Task: estimate the MS2 result for ordered K₀.₅Li₀.₅NbO₃ in No. 155.
Answer: volume per atom 12 Å3/atom

Q: What does Stillinger-Weber (force field) give for Hg2SeTe in P3m1 (+3% uniaxial strain along [11-20]) (remark: without LO-TO splitting)?
A: The top zone-centre optical mode is 205 1/cm.

Task: estimate the GGA-PBE result for SnOSe in P213.
Answer: volume per atom 18 Å3/atom

Task: estimate the GGA-PBE result for Ca2ZrSnO6 in I4/m.
Answer: density ρ 4.855 g/cm³, average nearest-neighbor distance ⟨dNN⟩ 2.150 Å, length of lattice vector a 5.675 Å, lattice parameter c 8.200 Å and average nearest-neighbor distance at the 6-coordinate Sn site 2.068 Å

Q: What does GGA-PBE give for hafnium ditelluride in No. 227?
A: The volume per atom is 32 Å3/atom.

Q: What does LDA give for palladium?
A: The volume per atom is 14 Å3/atom.
Measurements on Pd (Fm-3m) find a volume of 14.71 Å³/atom (diffraction).

Q: What does RPBE+D3 give for Al2AsSb in P-4m2 (remark: without LO-TO splitting)?
A: The top zone-centre optical mode is 357 1/cm.

Task: estimate the GGA-PBE result for ordered Mg₀.₇₅Hg₀.₂₅Se₀.₅Te₀.₅ in No. 47 (remark: doubtful).
Answer: density of states N(E) averaged over approximately EF ± 0.2 eV 0.161 states/eV per atom

Task: estimate the LDA result for C1 Cr3 Hf2 N4 in No. 166.
Answer: density of states N(E) averaged over approximately EF ± 0.2 eV 0.607 states/eV per atom, spin polarisation of the electronic states near the Fermi level 50.52 % and maximum local spin moment 2.534 Bohr magnetons

Task: estimate the EAM (force field) result for L10 NiFe in P4/mmm (+1.5% uniaxial strain along [001]).
Answer: E_strain 0.833 meV/atom and uniaxial normal stress (compression negative) 1.800 GPa

Q: What does GFN1-xTB (tight binding) give for zinc-blende copper(I) chloride in No. 216?
A: The volume per atom is 21 Å3/atom.
Measurements on it find a volume of 19.90 Å³/atom (diffraction).

Task: estimate the r²SCAN0 result for Pb2ZrTiO6 in Pmm2.
Answer: calculated energy gap 4.7 eV

Task: estimate the optB86b-vdW result for Cr1 O8 V3 in No. 65.
Answer: magnetic moment per atom 0.4 μB/atom

Task: estimate the rev-vdW-DF2 result for ordered NiS₀.₅Se₀.₅ in No. 99.
Answer: C13 22.41 GPa, C33 44.34 GPa, C44 10.60 GPa and Poisson's ratio from the Hill-averaged bulk and shear moduli 0.325

Task: estimate the GGA-PBE result for TiAl3-type VPd₃.
Answer: density of states N(E) averaged over approximately EF ± 0.2 eV 0.825 states/eV per atom, Fermi velocity averaged over the Fermi surface 2.950 10⁵ m/s, spin polarisation of the electronic states near the Fermi level 27.69 % and maximum local spin moment 0.461 Bohr magnetons

Q: What does PET-OMat-S (machine-learned potential) give for Nb1 O6 Sc2 Sr1 in No. 155?
A: The volume per atom is 13 Å3/atom.

Q: What does HSE06@PBE give for MgTaNbO6 in P-421m (-0.8% uniaxial strain along [001])?
A: The calculated energy gap is 4.3 eV.

Q: What does GGA-PBE give for In1 O4 Sc1 Zn1 in No. 160 (+1.6% biaxial strain in the (11-20) plane, other dimensions held)?
A: The electron band mass is 0.26 m0.

Q: What does GGA-PBEsol give for O6 Pb2 Ru1 Ta1 in No. 25?
A: The length of lattice vector a is 4.008 Å, the lattice constant b is 7.963 Å, the lattice parameter c is 4.005 Å, the density ρ is 10.29 g/cm³ and the average nearest-neighbor distance ⟨dNN⟩ is 2.084 Å.

Task: estimate the mBJ result for theta-aluminum oxide (at 2.5 GPa).
Answer: calculated energy gap 6.5 eV
Experiment gives Al2O3 (θ, C2/m) at ambient pressure a band gap of 7.4 eV.

Task: estimate the GGA-PBE result for ordered Cd₀.₅Zn₀.₅WO₄ in No. 3 (+1.6% uniaxial strain along [001], other dimensions held).
Answer: calculated energy gap 2.9 eV

Q: What does PET-OMat-S (machine-learned potential) give for Ag4 Sc1 in No. 87 (at 6 GPa)?
A: The volume per atom is 17 Å3/atom.
Measurements on Ag4 Sc1 (I4/m) at ambient pressure find a volume of 17.58 Å³/atom (diffraction).

Q: What does SevenNet-0 (machine-learned potential) give for Ca1 Li5 in No. 191?
A: The lowest q = 0 optical phonon frequency ν_opt (minus sign if imaginary) is 90.20 1/cm.

Task: estimate the GGA-PBE result for FeNi3Si2 in P-3m1 (at 6 GPa).
Answer: magnetic moment per atom 0.1 μB/atom